DFT results

Compound	Space group	Case	Theory	Remark	Result	lab value
tetragonal CuAg2In	I4/mmm, tetragonal	-	r2SCAN+rVV10	-	formation energy 0.02 eV/atom	-
monoclinic Ga4N3P	Cm, monoclinic	-	GGA-PBEsol	-	shear modulus (Hill average) 78.42 GPa; Young's modulus (Hill average) 198.7 GPa; Poisson's ratio (Hill average) 0.267; Vickers hardness (empirical estimate) 11.84 GPa; longitudinal speed of sound in a polycrystal 6.707 km/s; transverse speed of sound in a polycrystal 3.784 km/s	-
laitakarite (Bi4Se2S)	-	under 1.5 GPa	LDA (VWN)	-	density of states within about 0.2 eV of the Fermi level 0.111 states/eV per atom	-
dolomite-type BaB2SnO6	-	-1.5% biaxial strain parallel to (0001), zero out-of-plane strain	r²SCAN	-	mean distance to the nearest neighbour 1.566 Å; shortest distance from Sn to its first shell of neighbours 2.036 Å; longest distance from Sn to its first shell of neighbours 2.036 Å	-
orthorhombic SrN6	Fddd, orthorhombic	under 5 GPa	r²SCAN	-	volume 13.5 Å³/atom	-
trigonal Ti6O	P-31m, trigonal	uniaxial strain ∥ [11-20]: -2%	CHGNet 0.3.0 (machine-learned potential)	without LO-TO splitting	highest zone-center phonon frequency 201 cm-1	-
rhombohedral NaFeS3	R-3, rhombohedral	-	r²SCAN	-	bulk modulus 44 GPa	-
monoclinic La2ZnHgHf2As6	Pm, monoclinic	-	GGA-PBEsol	-	formation energy -0.87 eV/atom	-
orthorhombic CaYPtGa	Amm2, orthorhombic	-	r2SCAN-L	-	formation energy -0.86 eV/atom	-
NbIrPb	F-43m	-	v2-sregTM	-	mean electron effective mass 0.26 m_e	-
Ga3PSb2	I-4m2	-	PET-OMat-S (machine-learned potential)	-	volume 26.8 Å³/atom	-
trigonal Li5Cd4	P-3m1, trigonal	-	MACE-MPA-0 (machine-learned potential)	-	lowest optical phonon at the zone centre (negative if imaginary) 43.78 cm⁻¹	-
Cs2RbSbF6	Fm-3m	-	PET-MAD-S 1.6 (machine-learned potential)	without LO-TO splitting	highest zone-center phonon frequency 456 cm-1	-
Zr3TiBi2P2	P3m1	-	rev-vdW-DF2	-	density of states within about 0.2 eV of the Fermi level 0.360 states/eV per atom	-
MoPt	Pmma	+1.2% shear strain between [010] and [001]	r²SCAN	-	lowest optical phonon at the zone centre (negative if imaginary) 95.36 cm⁻¹	-
YO2	P-1	-	MS-B86bl	-	density of states within about 0.2 eV of the Fermi level 0.488 states/eV per atom	-
monoclinic S	C2/m, monoclinic	-	BEEF-vdW	-	volume 29.1 Å³/atom	S (Fddd): volume 25.76 Å³/atom (298 K, diffraction)
monoclinic Li5TlO4	P2/m, monoclinic	-	DFT-LDA	-	mean electron effective mass 0.47 m_e	-
rhombohedral Ti2B	R3m, rhombohedral	-	rev-vdW-DF2	-	density of states within about 0.2 eV of the Fermi level 0.754 states/eV per atom	-
hexagonal Sc4SnB2Se	P-6m2, hexagonal	-	r²SCAN	-	volume 18.7 Å³/atom	-
monoclinic Y2Cu3Ga	Cm, monoclinic	-	AM05	-	calculated band gap 0.00 eV	-
orthorhombic Y2IrSi	Amm2, orthorhombic	-	DFT-LDA	-	density of states within about 0.2 eV of the Fermi level 0.712 states/eV per atom; mean Fermi velocity 3.016 10⁵ m/s	-
chalcopyrite AgGaSe2	-	-	GGA-PBEsol	without LO-TO splitting	highest zone-center phonon frequency 236 cm-1	highest zone-centre phonon 252.1 cm⁻¹ (polarised infrared spectroscopy)
tetragonal TiHfNiAu	P4mm, tetragonal	-	DFT-LDA	-	calculated band gap 0.00 eV	-
Na2TlPS4	I-42m	-	DD-r2SCANH	-	calculated smallest direct gap 4.580 eV	-
orthorhombic SrCaY4Ag4Au2	Imm2, orthorhombic	-	DFT-LDA	-	density of states within about 0.4 eV of the Fermi level 0.701 states/eV per atom	-
orthorhombic TaIrAl	Imma, orthorhombic	-	PET-OMat-S (machine-learned potential)	-	bulk modulus 221 GPa	-
orthorhombic Ba4Hf3TiO12	Amm2, orthorhombic	-	GGA-PBEsol	-	lowest optical phonon at the zone centre (negative if imaginary) 56.96 cm⁻¹; mean electronic relative permittivity 4.928; long-wavelength refractive index (mean over directions) 2.220	-
Mg3ZnSe4	Amm2	+2% biaxial strain in the (010) plane	GGA-PBEsol	-	lowest optical phonon at the zone centre (negative if imaginary) 26.33 cm⁻¹; mean electronic relative permittivity 5.116; long-wavelength refractive index (mean over directions) 2.262	-
monoclinic Pb2SiGe2	Cm, monoclinic	-	r²SCAN	without LO-TO splitting	highest zone-center phonon frequency 354 cm-1	-
tetragonal LaIrGe2Si	I4mm, tetragonal	-	optB88-vdW	-	formation energy -0.74 eV/atom	-
hexagonal Cd2MnS3	P6_3mc, hexagonal	(11-20) biaxial strain, ε = +3%	r²SCAN	not the ground state; without LO-TO splitting	highest zone-center phonon frequency 312 cm-1	-